{"compound": "Al2PSb", "space_group": "I-42d", "system": "under uniaxial strain of -2.4% in the [100] direction", "method": "HSE06 hybrid DFT", "computed band gap Eg [eV]": 1.7}
{"compound": "ScInCS", "space_group": "P2/m", "system": "under uniaxial strain of +0.5% in the [001] direction", "method": "DFT (PBEsol)", "electronic DOS in a window of about ±0.2 eV centered on the Fermi energy [states/eV per atom]": 0.151, "E_strain [meV/atom]": 0.155, "longitudinal stress in uniaxial tension (+) or compression (−) [GPa]": 0.823}
{"compound": "Mn3Cu2Zn3", "space_group": "Immm", "method": "PET-OMat-S (machine-learned potential)", "atomic volume [Å^3/atom]": 13}
{"compound": "WNi4Ag3", "space_group": "I4/mmm", "method": "r2SCAN meta-GGA", "atomic volume [Å^3/atom]": 14}
{"compound": "W3MoO12", "space_group": "I4mm", "system": "-1% isotropic strain within the (110) plane", "method": "PET-MAD-S 1.6 (machine-learned potential)", "E_strain [meV/atom]": 1.767, "direction-averaged in-plane stress σip (positive for tension) [GPa]": -2.019}
{"compound": "Cd3HgS4", "space_group": "R3m", "system": "+2% isotropic strain within the (11-20) plane", "method": "DFT (PBEsol)", "atomic volume [Å^3/atom]": 25}
{"compound": "KS", "space_group": "P63/mmc", "system": "started as NiAs type", "experiment": "K2S2 (P-62m): formation enthalpy -432.2 kJ/mol (298 K)", "method": "r2SCAN meta-GGA", "formation enthalpy [eV per atom]": -0.5}
{"compound": "Sc5PSe4", "space_group": "I4/m", "system": "at 2 gigapascals", "method": "HSE06 hybrid DFT", "electronic DOS in a window of about ±0.2 eV centered on the Fermi energy [states/eV per atom]": 0.311}
{"compound": "SrBa3Au4", "space_group": "P3m1", "method": "DFT (PBEsol)", "bulk modulus [GPa]": 22}
{"compound": "SrPbHf2O6", "space_group": "Imm2", "method": "DFT (PBEsol)", "lowest optical phonon frequency at Γ (imaginary shown as negative) [1/cm]": 39.37, "onset of the high-absorption region (α ≥ 10/μm) [eV]": 3.873, "reflectivity R(λ = 589 nm) [%]": 17.96, "n at 589 nm": 2.471, "589 nm extinction coefficient": 0.000, "n at 193 nm": 2.251}
{"compound": "TiCo4Pt", "space_group": "F-43m", "method": "r²SCAN+rVV10", "remark": "doubtful", "lowest optical phonon frequency at Γ (imaginary shown as negative) [1/cm]": 67.15}
{"compound": "LiPrS2", "space_group": "R-3m", "method": "MACE-MPA-0 (machine-learned potential)", "formation enthalpy [eV per atom]": -1.8}
{"compound": "InBi (indium bismuthide)", "space_group": "P4/nmm", "system": "+3% isotropic strain within the (100) plane", "method": "r2SCAN meta-GGA", "remark": "without LO-TO splitting", "highest Γ-point phonon frequency [1/cm]": 134}
{"compound": "NaIn4I5", "space_group": "R-3m", "system": "+3.6% isotropic strain within the (0001) plane", "method": "r2SCAN meta-GGA", "computed band gap Eg [eV]": 1.7}
{"compound": "Ga2BiSb", "space_group": "P-4m2", "system": "P-4m2 order with 67% unlike pairs", "method": "PET-MAD-S 1.6 (machine-learned potential)", "configurational energy relative to the ordered P-4m2 structure containing 17% unlike pairs [meV/atom]": 3.615}
{"compound": "MoRh", "space_group": "Pmma", "method": "SOGGA", "atomic volume [Å^3/atom]": 14}
{"compound": "MgNiSn2O6", "space_group": "R3", "method": "MS0", "remark": "doubtful: it includes the strain energy of another functional's geometry", "formation enthalpy [eV per atom]": -1.9}
{"compound": "α-Ga2O3", "space_group": "R-3c", "system": "-2.4% biaxial strain in the (10-10) plane", "experiment": "Ga2O3 (alpha (corundum, rhombohedral), R-3c): electron mass 0.297 m_e (film, in the basal plane, infrared ellipsometry)", "method": "DFT (PBEsol)", "electron effective mass [m_0]": 0.24}
{"compound": "TaW2Ge", "space_group": "Ama2", "method": "SevenNet-0 (machine-learned potential)", "lowest optical phonon frequency at Γ (imaginary shown as negative) [1/cm]": 52.70}
{"compound": "Sn2Te3", "space_group": "R-3m", "system": "+1.5% isotropic strain within the (0001) plane", "method": "r²SCAN+rVV10", "remark": "doubtful: it relaxed to a cell whose proportions differ from the given one's by over 8%", "atomic volume [Å^3/atom]": 33}
{"compound": "Pt5CuP", "space_group": "P4/mmm", "system": "under uniaxial strain of -1.2% in the [100] direction", "method": "r2SCAN meta-GGA", "c-axis lattice parameter [Å]": 6.953, "D_calc [g/cm^3]": 17.11, "average nearest-neighbour interatomic distance [Å]": 2.511, "shortest bond length from Cu to its first coordination sphere [Å]": 2.733, "distance from copper to the furthest atom in its first coordination sphere [Å]": 2.802, "mean transverse strain ε_trans [%]": 0.516}
{"compound": "SbIn3S4Te2", "space_group": "Cm", "method": "M08-HX", "computed Eg (direct) [eV]": 4.509}
{"compound": "2H-NbSe2", "space_group": "P63/mmc", "system": "+4.5% uniaxial strain along [1-100]", "experiment": "unstrained NbSe2 (P63/mmc): volume 21.44 Å³/atom (diffraction)", "method": "r²SCAN+D3(BJ)", "atomic volume [Å^3/atom]": 23}
{"compound": "YIrGe2", "space_group": "Cmcm", "method": "rMS-RPBEl", "electronic DOS in a window of about ±0.2 eV centered on the Fermi energy [states/eV per atom]": 0.406}
{"compound": "LiAuAl2Se4", "space_group": "I-42m", "method": "DFT (PBEsol)", "elastic stiffness c33 [GPa]": 69.98, "elastic stiffness c44 [GPa]": 17.06, "polycrystalline Poisson's ratio ν (Hill average)": 0.355, "longitudinal wave velocity of the polycrystalline aggregate [km/s]": 3.836, "polycrystalline shear wave velocity [km/s]": 1.819, "elastic-constant Debye temperature TD [K]": 213.9}
{"compound": "Mg3Ag2P2S", "space_group": "P4/mmm", "method": "SCAN", "remark": "doubtful: it includes the strain energy of another functional's geometry", "formation enthalpy [eV per atom]": -0.6}
{"compound": "ScTiFe2C", "space_group": "P4/mmm", "method": "PBEsol+SOC", "computed band gap Eg [eV]": 0.0}
{"compound": "FeCuSi", "space_group": "P6_3/mmc", "method": "mBEEF", "remark": "not the ground state", "net magnetization [μB per atom]": 0.6}
{"compound": "La3Cu2Zn4", "space_group": "C2/m", "method": "r²SCAN+SOC", "remark": "doubtful: it includes the strain energy of another functional's geometry", "formation enthalpy [eV per atom]": -0.3}
{"compound": "OsCl4 (osmium tetrachloride)", "space_group": "Cmmm", "system": "+2% isotropic strain within the (001) plane", "method": "PBEsol+SOC", "maximum atom-resolved spin moment [μB]": 1.131, "maximum magnitude of the site-projected orbital moment [μB]": 0.150}
{"compound": "GaIn4AsSb4", "space_group": "R3m", "method": "HSE06 hybrid DFT", "computed band gap Eg [eV]": 0.0}
{"compound": "MoP2 (molybdenum diphosphide)", "space_group": "Cmc2_1", "system": "under uniaxial strain of -1.5% in the [100] direction", "experiment": "unstrained MoP2 (orthorhombic Cmc21): band gap 0 eV (metallic, no gap)", "method": "HSE06 hybrid DFT", "computed band gap Eg [eV]": 0.0}